We ran DFT (r2SCAN) on Fe5VS8 (space group Pm, monoclinic) (-2.4% (001) biaxial strain) and found that its DOS within ~0.4 eV of EF is 0.626 states/eV per atom, its E_strain is 10.00 meV/atom and its mean in-plane stress (negative in compression) is -4.311 GPa.

When Ni3PtPdCo3 (space group Fmmm, orthorhombic) is calculated with DFT (r2SCAN), the DOS within ~0.4 eV of EF is 0.880 states/eV per atom, the electron spin polarization in an energy window around EF is -70.01 % and the maximum local spin moment is 2.096 μ_B.

We ran TPSS on CoTaSi (space group Pnma, orthorhombic) and found that its DOS within ~0.4 eV of EF is 0.448 states/eV per atom.

When Ag3InSb2 (space group Cmcm) is calculated with DFT (r2SCAN), the DOS within ~0.4 eV of EF is 0.379 states/eV per atom.

Experimentally, PtMn (P4/mmm) has an ordered moment of 4.3 μB (for Mn, atomically ordered). We ran DFT (PBEsol) on PtMn (space group P4/mmm) (remark: doubtful: the run may have ended in a false, metastable or unconverged electronic or spin state) and found that its DOS within ~0.4 eV of EF is 0.624 states/eV per atom and its maximum local spin moment is 3.444 μ_B.

As measured, CoF2 (P42/mnm) has an ordered moment of 2.57 μB (for Co, at a low temperature). We ran r²SCAN-L on CoF2 (space group Pa-3) (spins parallel) and found that its DOS within ~0.4 eV of EF is 0.876 states/eV per atom, its electron spin polarization in an energy window around EF is -99.90 % and its maximum local spin moment is 2.704 μ_B.

When GaMo4Te4Se4 (space group F-43m, cubic) ((001) in-plane biaxial strain of +1.5%, no out-of-plane cell relaxation) is calculated with DFT (r2SCAN), the DOS within ~0.4 eV of EF is 0.466 states/eV per atom, the electron spin polarization in an energy window around EF is -21.89 % and the maximum local spin moment is 0.234 μ_B.

We ran DFT (r2SCAN) on Sn4Nb (space group I-42m, tetragonal) and found that its DOS within ~0.4 eV of EF is 0.496 states/eV per atom.

When Sn9Si2C (space group P3m1, trigonal) (-2.4% strain along the [1-100] axis, no transverse cell relaxation) is calculated with MS-B86bl, the DOS within ~0.4 eV of EF is 0.204 states/eV per atom.

When PbSn4HgSe6 (space group P2/m) is calculated with v2-sregTM, the DOS within ~0.4 eV of EF is 0.230 states/eV per atom.

When Nb8TaZr3 (space group R3m, rhombohedral) (-0.5% (10-10) biaxial strain) is calculated with DFT (PBEsol), the DOS within ~0.4 eV of EF is 1.412 states/eV per atom, the E_strain is 0.492 meV/atom and the mean in-plane stress (negative in compression) is -0.864 GPa.

When Ni5PdTe6Se2 (space group R3m, rhombohedral) (pressurized to 1.5 GPa) is calculated with DFT (PBEsol), the DOS within ~0.4 eV of EF is 0.589 states/eV per atom.

We ran DFT (r2SCAN) on Ag7Co (space group I4/mmm, tetragonal) and found that its DOS within ~0.4 eV of EF is 0.302 states/eV per atom, its Hill shear modulus is 27.15 GPa, its Hill-averaged Young's modulus is 75.15 GPa, its maximum local spin moment is 2.065 μ_B, its ν (Hill average) is 0.384 and its longitudinal wave speed cL in a polycrystal is 3.776 km s⁻¹.

When Pt10Mn (space group C2/m, monoclinic) is calculated with WC, the DOS within ~0.4 eV of EF is 1.208 states/eV per atom, the electron spin polarization in an energy window around EF is 13.48 % and the maximum local spin moment is 3.618 μ_B.

We ran DFT (PBEsol) on SnInAu6Sc8 (space group C2/m, monoclinic) and found that its DOS within ~0.4 eV of EF is 0.877 states/eV per atom.

We ran DFT (r2SCAN) on ZrTiTa2Hf4Ge4 (space group Pmm2) and found that its DOS within ~0.4 eV of EF is 0.654 states/eV per atom.